Calculated properties

## SrPt3Al2 (space group P6/mmm)
the RPA on formation and cohesion (on PBEsol's orbitals) results
energy of formation from the elements within the RPA: -1.06 eV/atom

## rock-salt LaP (space group Fm-3m)
the RPA on formation and cohesion (on PBEsol's orbitals) results
energy of formation from the elements within the RPA: -1.68 eV/atom
expt.: formation enthalpy = -72.2 kcal/mol (NaCl type)

## CuAs2Cl (space group C2/m)
the RPA on formation and cohesion (on PBEsol's orbitals) results
remark: from grey As
energy of formation from the elements within the RPA: -0.31 eV/atom

## SnCa (space group Cmcm)
the RPA on formation and cohesion (on PBEsol's orbitals) results
remark: from white Sn
energy of formation from the elements within the RPA: -0.69 eV/atom
expt.: formation enthalpy = -38 kcal/mol, or -0.824 eV/atom (298 K)

## ZrMgN2 (space group R-3m)
the RPA on formation and cohesion (on PBE's orbitals) results
energy of formation from the elements within the RPA: -1.50 eV/atom
cohesive energy in the random-phase approximation: 5.72 eV/atom

## AlCuPt2 (space group I4/mmm)
the RPA on formation and cohesion (on PBEsol's orbitals) results
energy of formation from the elements within the RPA: -0.74 eV/atom

## titanium nitride
the RPA on formation and cohesion (on PBEsol's orbitals) results
remark: from hcp Ti
energy of formation from the elements within the RPA: -1.74 eV/atom
expt.: formation enthalpy = -1.7508 eV/atom (298 K)

## Rh3H8 (space group Pm-3m)
the RPA on formation and cohesion (on PBE's orbitals) results
energy of formation from the elements within the RPA: 0.12 eV/atom
cohesive energy in the random-phase approximation: 3.07 eV/atom

## In4PtBa (space group Cmcm)
the RPA on formation and cohesion (on PBEsol's orbitals) results
remark: from fcc In
energy of formation from the elements within the RPA: -0.55 eV/atom

## SnBaLi2 (space group Fm-3m)
the RPA on formation and cohesion (on PBEsol's orbitals) results
remark: from white Sn
energy of formation from the elements within the RPA: -0.52 eV/atom

## ZrScN2 (space group R-3m)
the RPA on formation and cohesion (on PBE's orbitals) results
energy of formation from the elements within the RPA: -1.96 eV/atom
cohesive energy in the random-phase approximation: 6.75 eV/atom

## In3Pd2 (space group P-3m1)
the RPA on formation and cohesion (on PBEsol's orbitals) results
remark: from fcc In
energy of formation from the elements within the RPA: -0.54 eV/atom
expt.: formation enthalpy = -285 kJ/mol (300 K, high-temperature direct drop calorimetry)

## YAuSn (space group P63mc)
the RPA on formation and cohesion (on PBEsol's orbitals) results
remark: from white Sn
energy of formation from the elements within the RPA: -0.92 eV/atom

## Be2Os (space group P-62m)
the RPA on formation and cohesion (on PBEsol's orbitals) results
energy of formation from the elements within the RPA: -0.29 eV/atom
cohesive energy in the random-phase approximation: 5.11 eV/atom

## θ-aluminum oxide (space group C2/m)
the RPA on formation and cohesion (on PBEsol's orbitals) results
energy of formation from the elements within the RPA: -3.31 eV/atom
cohesive energy in the random-phase approximation: 6.03 eV/atom
expt.: Al2O3 (phase not stated): cohesive energy = 6.33 eV per atom (atomization enthalpy at 298 K, from measured heats, thermochemical cycle); Al2O3 (α, R-3c): formation enthalpy = -399 kcal/mol (298 K)

## sudburyite (palladium antimonide)
the RPA on formation and cohesion (on PBEsol's orbitals) results
energy of formation from the elements within the RPA: -0.47 eV/atom
cohesive energy in the random-phase approximation: 3.58 eV/atom

## Ni2Ce (space group Fd-3m)
the RPA on formation and cohesion (on PBEsol's orbitals) results
energy of formation from the elements within the RPA: -0.33 eV/atom

## GaPd2 (space group Pnma)
the RPA on formation and cohesion (on PBEsol's orbitals) results
energy of formation from the elements within the RPA: -0.69 eV/atom
cohesive energy in the random-phase approximation: 3.93 eV/atom
expt.: formation enthalpy = -193 kJ/mol (give or take 0.021, by high-temperature direct synthesis calorimetry)

## TiNbGa2 (space group I4/mmm)
the RPA on formation and cohesion (on PBEsol's orbitals) results
remark: from hcp Ti
energy of formation from the elements within the RPA: -0.46 eV/atom

## LiPtAl2 (space group Fm-3m)
the RPA on formation and cohesion (on PBE's orbitals) results
energy of formation from the elements within the RPA: -0.85 eV/atom

## Rh2TiSc (space group I4/mmm)
the RPA on formation and cohesion (on PBEsol's orbitals) results
remark: from hcp Ti
energy of formation from the elements within the RPA: -0.87 eV/atom

## InPt2Y (space group P63/mmc)
the RPA on formation and cohesion (on PBEsol's orbitals) results
remark: from fcc In
energy of formation from the elements within the RPA: -1.01 eV/atom

## Sr2ScNbO6 (space group P21/c)
the RPA on formation and cohesion (on PBEsol's orbitals) results
energy of formation from the elements within the RPA: -3.35 eV/atom

## ordered PtSn0.5Si0.5 (space group Pmn21)
the RPA on formation and cohesion (on PBEsol's orbitals) results
remark: from white Sn
energy of formation from the elements within the RPA: -0.61 eV/atom